Simulation summary

Formula  Symmetry  Case  experiment  Method  Remark  Result
MoTaSi (100)  Pnma  13.6 Å film  -  r2SCAN  -  surface formation energy 3.1 J/m^2
MoSiC₂  P-4m2  -  -  PBEsol  -  ΔE_f 0.4 eV atom⁻¹
trirutile-type Bi₂MgO₆  -  -  band gap = 1.61 eV (trirutile)  r²SCANh  -  calculated largest spacing between adjacent energy levels near the Fermi level 0.842 eV; calculated energy gap between occupied and unoccupied states 0.842 eV
Cu3AsSe4  P-43m  -  Cu3AsSe4 (I-42m): formation enthalpy = -150 kJ/mol (at 298 K, by electromotive force measurements)  LDA  -  ΔE_f -0.1 eV atom⁻¹
Cs3RbNa2As2  P3m1  (11-20) surface, 5.4 Å film  -  r2SCAN  -  ionisation energy 1.9 eV
NiRu₂GeSi₂  P4/mmm  -  -  PBEsol  -  electronic DOS in a window of about ±0.2 eV centered on the Fermi energy 0.353 states/eV per atom; G_VRH 83.53 GPa; Young's modulus (Voigt–Reuss–Hill average) 223.8 GPa; c11 370.7 GPa; c12 150.7 GPa; c13 163.5 GPa
SnSrK₂Br₆  R3  neutral Br-site vacancy (site 1 of 2), 30-atom cell  -  r2SCAN  -  total magnetic moment per cell 1 Bohr magnetons; highest spin moment of any atom 0.365 Bohr magnetons
Ru₂WTi₃  -  thin (110)-oriented layer, about 9 Å thick  -  r2SCAN  -  workfunction 4.6 eV
CuCa₂O₃  Immm  Zr-on-Cu substitution, 20% Zr  -  PBEsol  -  electronic DOS in a window of about ±0.4 eV centered on the Fermi energy 0.250 states/eV per atom
Ru₅Nb  Cmmm  -  -  r2SCAN  -  V/N 14 A^3/atom
Cs2TcBr6  Fm-3m  (110) surface, 14.8 Å film  -  optB88-vdW  doubtful: it includes the strain energy of another functional's geometry  surface formation energy 0.3 J/m^2
Sn₄InCu₂Au  P-3m1  -  -  SCAN  -  electronic DOS in a window of about ±0.4 eV centered on the Fermi energy 0.398 states/eV per atom
BiSc₄Te₂Se  P2/m  neutral Te-site vacancy (site 1 of 2), 32-atom cell  -  r2SCAN  -  average outward relaxation of the first-neighbor shell around the defect 0.096 Å; maximum host-atom displacement Δr_max 0.100 Å
MoNbS₃Se  Pm  -  -  rVV10  -  frequency of the lowest Γ-point optical mode (negative values denote imaginary frequencies) 129.2 cm⁻¹
Cr₂Mo₃N₅  P-6m2  neutral C interstitial, 40-atom cell, from the pure elements  -  MS-PBEl  doubtful: it includes the strain energy of another functional's geometry  E_form 4.2 eV
Rh2NiGe  Fm-3m  (110) surface, 4.2 Å film  -  vdW-DF-C09  -  calculated VBM–CBM gap 0.0 eV
Co₈Ir (001)  I4/mmm  5.3 Å film  -  r2SCAN  -  surface formation energy 2.5 J/m^2
Zn₆SSe₅  Pmm2  neutral Se-site vacancy (site 1 of 3), 24-atom cell, from the pure elements  -  r²SCAN+D3(BJ)  -  E_form 4.1 eV
HgAcO₆I  P312  neutral Hg self-interstitial, 27-atom cell  -  HSE06  -  calculated largest spacing between adjacent energy levels near the Fermi level 1.752 eV; calculated energy gap between occupied and unoccupied states 1.752 eV
c-BP  -  -  band gap = 2.0 eV (adamantine, 300 K)  HSE06  -  calculated VBM–CBM gap 2.0 eV
ZnAgPdBa (11-20)  R3m  11.2 Å film  -  OFR2  -  electronic DOS in a window of about ±0.2 eV centered on the Fermi energy 0.469 states/eV per atom
Sn₂Rh₄YCa (11-20)  P-6m2  8.9 Å film  -  r2SCAN  -  mean nearest-neighbour distance 2.698 Å; film thickness t from the outermost nuclear positions 6.618 Å; separation of the closest pair of atoms 2.614 Å
L12 Rh₃Nb  -  -  -  LDA  -  electronic DOS in a window of about ±0.4 eV centered on the Fermi energy 0.605 states/eV per atom
Au₂Mg₄Ca (001)  P4₂/mnm  8.9 Å film  -  r2SCAN  -  workfunction 3.6 eV
LaB₈  P6/mmm  -  -  PBEsol  -  V/N 15 A^3/atom
In2Ga3As4Sb  F222  Hg substituting for In, 1 in 6  -  r2SCAN  -  calculated energy gap between occupied and unoccupied states 0.000 eV
beta-TiAl₂O₅  Cmcm  Li-on-Al substitution, 1 in 12  -  DD-r²SCANH  -  calculated energy gap between occupied and unoccupied states 0.747 eV; total magnetic moment per cell 2 Bohr magnetons; highest spin moment of any atom 0.718 Bohr magnetons
Sb8Te3  R-3m  Nb substituting for Sb (site 2 of 4), 12.5% Nb  -  HSE06+D3(BJ)  -  electronic DOS in a window of about ±0.4 eV centered on the Fermi energy 0.389 states/eV per atom
Pt₁₄HfMg  P4/mmm  neutral Pt-site vacancy (site 5 of 5), 32-atom cell  -  r2SCAN  -  electronic DOS in a window of about ±0.4 eV centered on the Fermi energy 0.975 states/eV per atom
NaLiTe  P-62m  As substituting for Te (next to 6 Li and 3 Na), 1 in 9  -  PBEsol  doubtful  total magnetic moment per cell 0.085 Bohr magnetons; highest spin moment of any atom 0.012 Bohr magnetons
Al₂Ca₂Se₅  P-3m1  neutral Ca-site vacancy, 36-atom cell  -  LDA  -  total magnetic moment per cell 0.000 Bohr magnetons; highest spin moment of any atom 0.000 Bohr magnetons
Sn₂TeSe₆  C2/m  nanosheet, 1 layer  -  HSE06+D3  -  electron affinity χ 4.9 eV